Computed values

formula & symmetry & system & functional & remark & result & expt. \\
\hline
NaVPO5 & C2/c & spins alternating (001) planes & DFT (PBEsol) & - & calculated band gap 0.0 eV & - \\
GaScP2O8 & P-4, #81 & ε_biax = -2% in the (001) plane & r2SCAN meta-GGA & - & calculated minimum direct band gap 5.738 eV & - \\
zinc-blende GaAs & F-43m, #216 & ε_biax = +1.2% in the (110) plane & DFT (PBEsol) & - & calculated band gap 0.0 eV & unstrained GaAs (F-43m): band gap = 1.42 eV (300 K, bulk) \\
NiPSe3 & R3, #146 & ε_biax = -0.75% in the (0001) plane & rev-vdW-DF2 & - & calculated minimum direct band gap 0.256 eV & unstrained NiPSe3 (C2/m): optical gap = 1.2 eV \\
CuNi6Al & P4/mmm & - & DFT (PBE) & - & calculated band gap 0.0 eV & - \\
wurtzite LiI & - & ε_biax = +1.2% in the (0001) plane & DFT (PBE) & - & lattice strain Δd/d_0 of the (0001) planes -1.030 % & - \\
BP & - & 2D slab & RPBE & - & E_vac − E_CBM 4.1 eV & - \\
MoHfS4 & Cmmm & - & r2SCAN meta-GGA & - & E_f -1.0 eV/atom & - \\
rutile (TiO2) & - & P = 3 GPa & GW (G0W0 from PBE) & - & calculated minimum direct band gap 3.188 eV & TiO2 (rutile, P42/mnm) at ambient pressure: smallest direct gap = 3.2 eV \\
TiHfN2 & Pmmn, #59 & - & DFT (PBE) & - & atomic volume 11 Å^3/atom & - \\
B2 RhAl & Pm-3m & - & r2SCAN meta-GGA & - & K_0 211 GPa & - \\
defect chalcopyrite Ga2CdTe4 & I-4, #82 & - & DFT (PBE) & - & hole conductivity effective mass (directional harmonic mean) 0.217 m0 & - \\
WFe3Li4O8 & R-3m, #166 & - & r2SCAN meta-GGA & - & net spin moment 0.2 μB/atom & - \\
O3-CoNaO2 & - & - & DFT (PBEsol) & - & hole conductivity effective mass (directional harmonic mean) 4.261 m0 & - \\
ZrSi4C3Ge2 & R3m, #160 & P = 3 GPa & GFN1-xTB (tight binding) & doubtful: this method may have relaxed the cell to another structure than the given one & N(E) within ~0.2 eV of E_F 0.446 states/eV per atom & - \\
Ti2CrCN2 & P-3m1 & - & DFT-LDA & - & net spin moment 0.4 μB/atom & - \\
TiSi3O8 & R3m, #160 & strained +3.38% in shear between [0001] and [1-100] & DFT-LDA & doubtful: the differences between the cells may be largely numerical noise or rounding & hole conductivity effective mass (directional harmonic mean) 1.450 m0 & - \\
ZrAsBr & - & 2D slab, +2.4% in-plane uniaxial strain perpendicular to the shortest lattice vector & PBE0@PBE & - & calculated band gap 3.0 eV & - \\
PtSe2 & - & 2D slab & r2SCAN meta-GGA & - & calculated band gap 1.6 eV & - \\
TiHfSi2N4O2 & P1, #1 & - & SevenNet-l3i5+D3(BJ) (machine-learned potential) & without LO-TO splitting & highest optical phonon frequency at Γ 956 cm-1 & - \\
CsCl-type AlRu & - & P = 3 GPa & r2SCAN meta-GGA & - & lattice constant a 2.969 Å; ρ 8.124 g cm⁻³; mean nearest-neighbour distance 2.571 Å; shortest bond length from Ru to its first coordination sphere 2.571 Å; longest Ru–neighbour distance in the first coordination sphere 2.571 Å; volume strain ε_V -1.300 % & AlRu (Pm-3m) at ambient pressure: a = 2.992 Å (diffraction); AlRu (B2, Pm-3m) at ambient pressure: density = 7.95 g/cm³ \\
zinc-blende AlAs & F-43m, #216 & P = 3 GPa & HSE06 hybrid DFT & - & calculated minimum direct band gap 3.184 eV & AlAs (F-43m) at ambient pressure: smallest direct gap = 3.0 eV (300 K) \\
MoSeTe & - & 2D slab & DFT (PBE) & - & E_f -0.3 eV/atom & - \\
ZrHf3N2 & Amm2, #38 & P = 15 GPa & AM05 & - & atomic volume 14 Å^3/atom & - \\
LaPb2 & P6/mmm & - & r2SCAN meta-GGA & doubtful & mean Fermi speed 5.585 10⁵ m/s & - \\
CsCl-type RuSi & Pm-3m, #221 & - & revPBE & doubtful & N(E) within ~0.2 eV of E_F 0.142 states/eV per atom & - \\
alpha-quartz SiO2 & - & - & HSE06+D3(BJ) & - & calculated band gap 7.4 eV & band gap = 9.0 eV (quartz, approximate) \\
AlCo & R-3m, #166 & - & DFT (PBEsol) & - & net spin moment 0.3 μB/atom & - \\
CrO3 & Ama2, #40 & uniaxial ε_[001] = +1.5%, ε_⊥ = 0 & PBE+D3(BJ) & - & static dielectric constant ε_0 6 & - \\
Rh2ZnO4 & Fd-3m, #227 & ε_biax = +2% in the (001) plane & DFT (PBE) & - & strain energy E_s 6.129 meV atom⁻¹; avg. in-plane stress (+ = tension) 4.426 GPa & - \\
GeF2 & P212121 & +0.5% biaxial strain in the (100) plane & rev-vdW-DF2 & - & lattice constant a 4.541 Å; unit-cell edge length b 5.219 Å; cell length c 7.997 Å; ρ 3.877 g cm⁻³; mean nearest-neighbour distance 1.907 Å; shortest bond length from F to its first coordination sphere 1.900 Å & GeF2 (P212121): a = 4.682, b = 5.158, c = 8.312 Å (diffraction, on the paper's own axes); unstrained GeF2 (orthorhombic, P212121): density = 3.64 g/cm³ (298 K) \\
TiHfO4 & P-4m2, #115 & - & AM05 & doubtful: it includes the strain energy of another functional's geometry & E_f -3.3 eV/atom & TiHfO4 (orthorhombic alpha-PbO2 type, disordered, Pbcn): formation enthalpy = -2034 kJ/mol (powder, 298 K, oxide-melt solution calorimetry with tabulated oxide enthalpies) \\